According to PBEsol+SOC, a 2D sheet of ordered In0.5Ga0.5S (biaxial strain ε_∥ = -3%) (remark: doubtful) has an electron affinity of 4.3 eV.
According to revPBE, SnMoS4 (tin molybdenum sulfide) [Cm] has a density of states within about 0.2 eV of the Fermi energy of 0.338 states/eV per atom.
At the GGA-PBEsol level, epsilon-copper(I) antimonide [Pmmn] shows a density of states within about 0.2 eV of the Fermi energy of 0.280 states/eV per atom.
At the SevenNet-0 (machine-learned potential) level, Ba2MnFeO6 (barium manganese iron oxide) [P4/mmm] shows an average volume per atom of 13 Å³/atom.
At the GGA-PBEsol level, Ti4Pt3NiGe4 (titanium platinum nickel germanide) [R3m] shows an electron effective mass of 2.10 mₑ.
According to GGA-PBE, Ge7Si3 [R3m] (+1.6% biaxial strain in the (10-10) plane) has a computed band gap of 0.0 eV.
At the PET-OMAD-S (machine-learned potential) level, LiAu2P2 (lithium gold phosphide) [I4/mmm] shows an average volume per atom of 18 Å³/atom.
According to PET-MAD-S 1.6 (machine-learned potential), carborundum [P-6m2] has an energy relative to the Pm phase of 410.7 meV per atom.
According to PW91, a 2D sheet of Sn3Se4S2 has a computed minimum direct band gap of 1.317 eV.
According to revPBE, ordered Sn0.25Si0.75O2 [Fmm2] has an electron effective mass of 0.88 mₑ.
Experiment gives GeSe (Pnma) a volume of 22.57 Å³/atom (diffraction). According to GGA-PBEsol, rock-salt germanium(II) selenide has an average volume per atom of 21 Å³/atom.
According to PBE+U, Mn3Ru4AgO12 (manganese ruthenium silver oxide) [Im-3] has an average volume per atom of 11 Å³/atom.
According to LDA, Ga2AsBr [P-6m2] has a computed band gap of 0.2 eV.
According to GGA-PBEsol, ordered Sr0.5Ba0.5NbO3 [P4/mmm] has a formation energy per atom of -2.9 eV/atom.
According to r²SCAN, ordered Zr0.25Ti0.75O2 [P-4m2] (-3.6% equibiaxial strain in (110), other strain components zero) has an electron effective mass of 0.65 mₑ.
According to PET-OMat-S (machine-learned potential), ordered InP0.25As0.75 [P3m1] (remark: without LO-TO splitting) has a highest-frequency Γ mode without LO–TO splitting of 292 cm⁻¹.
When TiO2 (anatase, I41/amd) is measured, the band gap is 3.2 eV. According to r²SCAN, titanium(IV) oxide [P4_2/nmc] has a computed band gap of 2.9 eV.
According to r²SCAN, a 2D sheet of ordered Hf0.8Zr0.2Se2 (biaxial strain ε_∥ = +4.8%) has a computed band gap of 1.4 eV.
At the LDA level, Ge2Si [I-4m2] (+2% equibiaxial strain in (001), other strain components zero) shows a minimum optical phonon frequency ω_min at the Γ point (imaginary modes negative) of 82.73 cm⁻¹.
At the r²SCAN level, Pb5HgS6 (lead mercury sulfide) [P-6m2] shows a computed minimum direct band gap of 1.526 eV.
Experimentally, AlBO3 (R-3c) has a volume of 7.91 Å³/atom (diffraction). At the r²SCAN level, calcite-type aluminium orthoborate shows an average volume per atom of 8 Å³/atom.
At the rev-vdW-DF2 level, NbWMo2Se8 (niobium tungsten molybdenum selenide) [P3m1] (-1% (0001) biaxial strain) shows a density of states within about 0.4 eV of the Fermi energy of 0.228 states/eV per atom.
According to r²SCAN, Si3GeSn2 [Imm2] has an average volume per atom of 25 Å³/atom.
According to vdW-DF-cx, PtMoS4 (platinum molybdenum sulfide) [P2/m] has a formation energy per atom of -0.6 eV/atom.
Measurements on GaP (F-43m) find an electron mass of 0.25 m_e (n-type, cyclotron mass, B along [100], pulsed-field cyclotron resonance). According to LDA, wurtzite gallium monophosphide has an electron effective mass of 0.17 mₑ.
According to MACE-MPA-0 (machine-learned potential), Li3Cu5O4 (lithium copper oxide) [C2] has a minimum optical phonon frequency ω_min at the Γ point (imaginary modes negative) of 67.17 cm⁻¹.
According to GGA-PBE, LuNi2Ga2C (lutetium nickel gallium carbide) [I4/mmm] has a ρ_0 × λ (∥ c) of 11.62 10⁻¹⁶ Ω m².
At the HSEsol level, TeMoO6 [P21/m] shows a computed band gap of 0.0 eV.
In experiments on InAs (P63mc), the highest zone-centre phonon is 217.2 cm⁻¹ (nanostructure, 78 K, Raman scattering). At the PET-OMAD-S (machine-learned potential) level, wurtzite indium monoarsenide (-3% (0001) biaxial strain) (remark: without LO-TO splitting) shows a highest-frequency Γ mode without LO–TO splitting of 222 cm⁻¹.
According to PBE+U, BaCr2F10 (barium chromium fluoride) [Fmm2] has a maximum atom-resolved spin moment of 2.020 μB.
At the GGA-PBEsol level, ordered BaZr0.5Ti0.5O3 [Fm-3m] (remark: without LO-TO splitting) shows a highest-frequency Γ mode without LO–TO splitting of 780 cm⁻¹.
According to TPSS, ordered Ba0.5Ca0.5Ti0.5Zr0.5O3 [F-43m] has an average volume per atom of 13 Å³/atom.